Simulation summary

When WN in Cm is calculated with DFT (r2SCAN), the volume is 10.9 Å3/atom. As measured, WN (P-6m2) has a volume of 10.23 Å³/atom (diffraction).
When Ga$_3$AlN$_3$As in Cm is calculated with SevenNet-0 (machine-learned potential), the lowest optical phonon frequency at Γ (imaginary shown as negative) is 68.36 1/cm.
We ran revTPSS on Mo4IrRh3 in I4/mmm (remark: doubtful: it includes the strain energy of another functional's geometry) and found that its ΔH$_{mix}$ relative to MoIr (P4/mmm) and MoRh (P4/mmm) is -3.362 meV atom⁻¹.
When CuAg$_2$W in Pmmm is calculated with DFT (PBEsol), the near-Fermi-level density of states (DOS, window half-width ≈ 0.2 eV) is 0.576 states/eV per atom, the average electron speed at the Fermi level is 4.171 10⁵ m/s, the orientationally averaged unscreened plasma frequency is 5.028 eV and the mean ρ$_0$ × λ over crystal directions is 11.69 10⁻¹⁶ Ω m².
We ran DFT (r2SCAN) on CuTiB in Cmcm (-1.5% (001) biaxial strain) and found that its cell parameter a is 3.203 Å, its b-axis lattice constant is 13.04 Å, its lattice parameter c is 3.034 Å, its crystallographic density D$_x$ is 6.406 g/cm^3, its average nearest-neighbour interatomic distance is 2.099 Å and its shortest B nearest-neighbour distance is 1.761 Å.
When PbGe5 in P63mc is calculated with DFT (r2SCAN), the volume is 25.6 Å3/atom.
We ran DFT (PBEsol) on VLi$_3$Se$_4$ in P$\bar{4}$3m and found that its volume is 28.5 Å3/atom.
We ran r2SCAN-L on LiRu$_2$W in Fm$\bar{3}$m and found that its near-Fermi-level density of states (DOS, window half-width ≈ 0.2 eV) is 0.735 states/eV per atom and its average electron speed at the Fermi level is 4.032 10⁵ m/s.